First-principles data

Within PET-OMat-S (machine-learned potential), ordered Sc0.75In0.25N (Pm-3m, #221) ((001) biaxial strain, ε = -1%) is found to have a strain energy E_s of 2.884 meV atom⁻¹ and a mean in-plane normal stress in the tension-positive convention of -3.942 GPa.

Co2Cu7 (P-31m, #162) was studied in EAM (force field), where its lowest optical-branch frequency at the BZ center (negative for an imaginary mode) equals 93.16 1/cm.

BaHfNb2O8 (P-3m1, #164) was studied in CHGNet 0.3.0 (machine-learned potential) (remark: without LO-TO splitting), where its top zone-centre optical mode equals 897 1/cm.

Ti5Fe4Rh (P4/mmm, #123) was studied in r²SCAN+rVV10 (remark: doubtful), where its theoretical band gap equals 0.00 eV.

Within HSE06 hybrid DFT, VMo3 (Fm-3m, #225) (remark: doubtful: it includes the strain energy of another functional's geometry) is found to have a formation energy of -0.11 eV atom⁻¹.

HfSn3S8 (P3m1, #156) was studied in r²SCAN+D3(BJ), where its volume equals 22.9 Å³ per atom.

CsCdBiBr6 (P-31c) was studied in PET-MAD-S 1.6 (machine-learned potential) (remark: without LO-TO splitting), where its top zone-centre optical mode equals 174 1/cm.

Within HISS+SOC, Y2OsPt3Si4 (P-4m2, #115) ((001) biaxial strain, ε = -1.2%) is found to have an electronic DOS in a window of about ±0.2 eV centered on the Fermi energy of 0.232 states/eV per atom.

Within DFT (PBEsol), La4AgAuPb4 (Cm, #8) is found to have a volume of 28.6 Å³ per atom.

Within DFT (PBEsol), Sc5SiS4 (I4/m) (remark: without LO-TO splitting) is found to have a top zone-centre optical mode of 397 1/cm.

Within r2SCAN meta-GGA, MgIrZn2O6 (R3) (at 5 GPa) is found to have an electronic DOS in a window of about ±0.2 eV centered on the Fermi energy of 0.613 states/eV per atom.

SrMnBi2 (I-4m2, #119) (under 3 GPa) was studied in HSE06 hybrid DFT, where its largest local spin magnetic moment μ_spin equals 4.453 μB. In experiments on SrMnBi2 (I4/mmm) at ambient pressure, the ordered moment is 3.75 μB (single crystal, for Mn, 10 K, single-crystal neutron diffraction).

TiMoGe2Si2 (F222, #22) was studied in r2SCAN meta-GGA, where its volume equals 14.6 Å³ per atom.

ordered Ge1.5Si1.5N4 (P-6, #174) was studied in r2SCAN meta-GGA, where its volume equals 11.3 Å³ per atom.

WSe2 (P-6m2, #187) (under 2 GPa) was studied in GFN1-xTB (tight binding), where its theoretical band gap equals 1.63 eV. In the lab, WSe2 (P-6m2) shows an optical gap of 1.66 eV (film, 1 layer, 300 K, micro-photoluminescence).

Within r2SCAN meta-GGA, In4BAs3Sb2 (Cm, #8) ((001) biaxial strain, ε = -1%) is found to have a volume of 27.0 Å³ per atom.

Within DFT-LDA, chalcopyrite AgGaTe2 is found to have a volume of 29.2 Å³ per atom. In the lab, it shows a volume of 29.51 Å³/atom (diffraction).

LiLu2NbO6 (P21/c) (-1.6% biaxial strain in the (010) plane) was studied in HSE06 hybrid DFT, where its theoretical band gap equals 5.25 eV.

Within LAK, ordered W0.5Mo0.5Co3 (P-6m2, #187) (remark: doubtful) is found to have an electronic DOS in a window of about ±0.2 eV centered on the Fermi energy of 0.398 states/eV per atom, a spin polarization P close to the Fermi level of 17.58 % and a largest local spin magnetic moment μ_spin of 1.139 μB.

Cd4HgTe2Se3 (Cm, #8) (+3% biaxial strain in (100), no Poisson relaxation) was studied in DFT (PBEsol), where its strain energy E_s equals 16.02 meV atom⁻¹ and its mean in-plane normal stress in the tension-positive convention equals 2.792 GPa.

Within HSE06 hybrid DFT, Zn2Cd6S7Se (P3m1, #156) is found to have a theoretical lowest direct band-gap energy E_dir of 1.739 eV and a median optical transition energy of 6.840 eV.

Within DFT (PBEsol), HfZrSi2O8 (Pm, #6) (constrained to the HfZrTi2O8 lattice) is found to have a harmonic average of the effective mass of holes over crystal directions of 1.822 m₀.

Within SG4, HgCdSTe (R3m, #160) is found to have a volume of 29.6 Å³ per atom.

Within r2SCAN meta-GGA, Co2AlPb2 (P-3m1, #164) is found to have a single-crystal elastic constant C33 of 45.41 GPa, a single-crystal elastic constant C44 of 1.25 GPa and a Voigt-Reuss-Hill Poisson ratio ν_VRH of 0.379.

TiWIr6 (P-6m2, #187) was studied in DFT (PBEsol) (remark: without LO-TO splitting), where its top zone-centre optical mode equals 259 1/cm.

Within TPSS, MgTi2B6 (P6/mmm, #191) is found to have a formation energy of -0.73 eV atom⁻¹.

Sc2In2Al3N7 (Cm, #8) (under uniaxial strain of -0.8% in the [010] direction) was studied in HSE06 hybrid DFT, where its theoretical lowest direct band-gap energy E_dir equals 3.463 eV.

Within r2SCAN meta-GGA, Pt2Co2GeSi3 (Pm, #6) is found to have a volume of 13.5 Å³ per atom.

ordered Ge1.75Si0.25C (P3m1, #156) was studied in PET-MAD-S 1.6 (machine-learned potential), where its lowest optical-branch frequency at the BZ center (negative for an imaginary mode) equals 50.88 1/cm.

Within r²SCAN+rVV10, Pb3CdSe4 (Amm2, #38) (under 2 GPa) is found to have a volume of 26.2 Å³ per atom.

Within HSE06 hybrid DFT, Pb2Mg2SSe3 (P4mm) (at 3 GPa) is found to have a unit cell dimension a of 4.076 Å, a c-axis length of 11.29 Å, a crystal density of 6.479 g/cm^3, a mean nearest-neighbour (NN) spacing of 2.653 Å, a distance from sulfur to the closest atom in its first coordination shell of 2.515 Å and a distance from sulfur to the furthest atom in its first coordination sphere of 2.515 Å.

La2RhPdB2N2 (P-4m2, #115) was studied in BEEF-vdW, where its electronic DOS in a window of about ±0.4 eV centered on the Fermi energy equals 0.335 states/eV per atom.